DFT results

| formula | system | measured | method | remark | result |
|---|---|---|---|---|---|
| free pair of neutral sulfur and yttrium atoms | lowest electronic state found, relative to the separated-atom limit | - | scalar-relativistic ωB97M-V | not checked against measurements | interaction energy (0.2 Å apart) 11390.5 eV; interaction energy (0.25 Å apart) 6975.1 eV; interaction energy (0.3 Å apart) 4552.7 eV; interaction energy (0.35 Å apart) 3148.5 eV; interaction energy (0.4 Å apart) 2274.8 eV; interaction energy (0.45 Å apart) 1653.8 eV |
| CsCl-type ScZn | - | formation enthalpy -83 kJ/mol (298 K, high-temperature direct synthesis calorimetry) | r²SCAN+rVV10//rev-vdW-DF2 | not checked against measurements; counts from a magnetic state of an element, which rev-vdW-DF2 finds nonmagnetic | formation energy -0.42 eV per atom |
| gaseous WMe3 | name: trimethyltungsten | - | PBE0-D3(BJ)//ωB97X-D3(BJ) | not checked against measurements | vertical ionization energy 7.15 eV; vertical electron affinity 0.16 eV; adiabatic electron affinity 0.20 eV; anion vertical detachment energy 0.19 eV |
| hexagonal wurtzite Al0.67Sc0.33N(0001) slab between the N-terminated (111) surfaces of two VN electrodes shorted together | single-domain film 8 cation planes thick, atomically sharp contacts, less abundant cation ordered in zigzag chains, rock-salt VN strained to match the film, interface at the tail of the polarization vector | - | r²SCAN+rVV10 | not checked against measurements; an electrode reconstructed | areal density of contacts from the film's Sc to the electrode's N 3.6 per nm²; shortest length of contacts from the film's Sc to the electrode's N 2.52 Å; mean length of contacts from the film's Sc to the electrode's N 2.52 Å; areal density of contacts from the film's Al to the electrode's V 7.2 per nm²; shortest length of contacts from the film's Al to the electrode's V 2.86 Å; mean length of contacts from the film's Al to the electrode's V 2.91 Å |
| a-SiO2 (4.1 OH/nm²) | C atom (in a molecule with no bond to the surface; bonded to 3 H and C) of intact adsorbed butanal, at a coverage of 0.69/nm² | - | r²SCAN+rVV10 | one small patch, and a learned potential made the glass; the surface is metastable, as it has a lower form; at best metastable, as a reacted form is lower | bond length C-H 1.09 Å; bond length C-C 1.52 Å; height above the adsorbate-free surface's top heavy atom -1.0 Å |
| a-HfO2 (6.7 OH/nm²) | reaction [C4H9S]* + HfCl4 → Cl* + [C4H9S]HfCl3 at a full inhibitor layer of butanethiol (bound by BuSH + OH* → C4H9S* + H2O; 3.3 per nm²), less one molecule per cell,, 1.19 nm² of surface per supercell | - | HSE06-D3(BJ)//r²SCAN+rVV10 | not checked against measurements; from a constrained structure, not a true saddle; one patch of a glass that a learned potential made; the constraint may raise the top | transition-state energy (relative to the separated reactants) -1.21 eV; activation barrier (from the adsorbed state) 0.71 eV |
| amorphous phase of InGaZnO4 (270 K/ps quench) | O atom (bonded to 3 In and 1 Ga; 3.56 Å from the defect) at an O vacancy holding one H (charge +1; as H on metal; the missing O was bonded to 2 In and 1 Ga; nearest metals Ga at 1.9 Å, In at 2.3 Å, In at 2.6 Å, Zn at 2.8 Å and In at 3.1 Å) | - | LAK on r²SCAN geometries | such values missed their lab check; a learned potential made the glass; the sign means little, as η is near 1 | quadrupole coupling C_Q of ¹⁷O -1.31 MHz |
| MgO | C_O center, charge +3, spin 1/2, about Cs symmetry, nucleus: O with 1 C at 1.43 Å and 5 Mg at 2.11 to 2.41 Å, 1.43 Å from the atom with the most spin, mean of 2 alike | - | r²SCAN on HSE06 geometries | this charge is never the stable one; in a test radical the isotropic part was over 25% off the all-electron value | isotropic ¹⁷O hyperfine coupling a -24.3 MHz; axial ¹⁷O hyperfine coupling b (A∥ = a + 2b) -17.3 MHz |